DFT results

cubic barium stannate in Pm-3m, #221 by vdW-DF2 => volume 15.9 Å³/atom; vs measured: volume = 13.87 Å³/atom (diffraction)
ordered Sc0.75Ga0.25N in P4/mmm, #123 by DFT (r2SCAN) => volume 11.0 Å³/atom
ordered In0.375Ga0.625N in Pm, #6, under biaxial strain of +1.5% in the (001) plane by PW91 => volume 13.7 Å³/atom
CuZnO2 in Pmc2_1, #26 by SevenNet-l3i5 (machine-learned potential) => volume 12.1 Å³/atom
MgFeAs2O7 in C2, #5 by PBE+U => volume 12.5 Å³/atom
fluorite calcium fluoride by revPBE => volume 14.5 Å³/atom; vs measured: volume = 13.50 Å³/atom (100 K, diffraction)
sodium orthoantimonate (Na3SbO4) in P-43n, #218, under biaxial strain of +2% in the (111) plane by DFT-PBEsol => volume 15.2 Å³/atom; vs measured: unstrained Na3SbO4 (P2/c): volume = 12.21 Å³/atom (diffraction)
IGZO (InGaZnO4) in R3m, #160, under biaxial strain of +0.8% in the (0001) plane by PET-OMAD-S (machine-learned potential) => volume 11.8 Å³/atom
rhombohedral Ba2BiTaO6 by DFT (r2SCAN) => volume 15.8 Å³/atom
Pb2CuS3 in P-6 by PET-OMat-S (machine-learned potential) => volume 29.1 Å³/atom
Sc6HgAlC2 in P4/mmm, -0.75% biaxial strain in the (001) plane by PET-OMat-S (machine-learned potential) => volume 18.3 Å³/atom
RhCo in R-3m by DFT-PBE => volume 12.9 Å³/atom